With GW (G0W0@r²SCAN), we obtain for ScSi2TaO8 (space group No. 119) a computed minimum direct band gap of 6.037 eV.
Calculations on FrInTe2 (space group P63/mmc) (on the lattice of FrLuTe2) with HSE06 (remark: without LO-TO splitting) yield a maximum zone-center phonon frequency (no LO-TO splitting) of 157 cm^-1.
With PET-OMAD-S (machine-learned potential), we obtain for CaPbF4 (space group No. 123) a volume of 15.1 Å3/atom.
With PBEsol, we obtain for Ti4TaC4 (space group No. 87) a bulk modulus of 232 GPa.
With MACE-MPA-0 (machine-learned potential), we obtain for LaRuCoAs2 (space group I-4m2) a formation energy of -0.74 eV/atom.
With PBEsol, we obtain for Ca2Zn2SiGe (space group No. 12) a computed electronic band gap of 0.00 eV.
With r2SCAN, we obtain for TiSe2 (space group Pbcn) (-1.6% biaxial strain in the (001) plane) (remark: without LO-TO splitting) a maximum zone-center phonon frequency (no LO-TO splitting) of 322 cm^-1.
With PBEsol, we obtain for As3GaN4 (space group No. 156) (remark: without LO-TO splitting) a maximum zone-center phonon frequency (no LO-TO splitting) of 574 cm^-1.
With PBEsol, we obtain for KAlO2 (space group P63/mmc) (remark: without LO-TO splitting) a maximum zone-center phonon frequency (no LO-TO splitting) of 765 cm^-1.
With optB88-vdW, we obtain for In5GaAs6 (space group No. 157) (remark: doubtful: it includes the strain energy of another functional's geometry) a formation energy of -0.21 eV/atom.
Calculations on NbCr2 (space group No. 141) with PBEsol yield a volume of 13.5 Å3/atom. Experiment gives NbCr2 (Fd-3m) a volume of 14.13 Å³/atom (diffraction).
With HSE06, we obtain for tetragonal YOF (space group P4/nmm) a computed electronic band gap of 6.63 eV. Measurements on YOF (R-3m) find a band gap of 7.2 eV (powder).
Calculations on Ti3S2Se4 (space group P-3m1) with rev-vdW-DF2 yield a lowest zone-center optical phonon frequency (negative if imaginary) of 31.80 cm^-1.
With r2SCAN, we obtain for 27R-silicon carbide (+2% strain applied along the [0001] axis) an average transverse strain of -0.144 %.
Calculations on WNb4 (space group No. 12) with PET-OMAD-S (machine-learned potential) (remark: without LO-TO splitting) yield a maximum zone-center phonon frequency (no LO-TO splitting) of 195 cm^-1.
Calculations on La2CuGe (space group No. 225) with HISS+SOC yield a D(E) averaged from about 0.2 eV below to about 0.2 eV above EF of 0.665 states/eV per atom and an average Fermi velocity of 3.131 10⁵ m/s.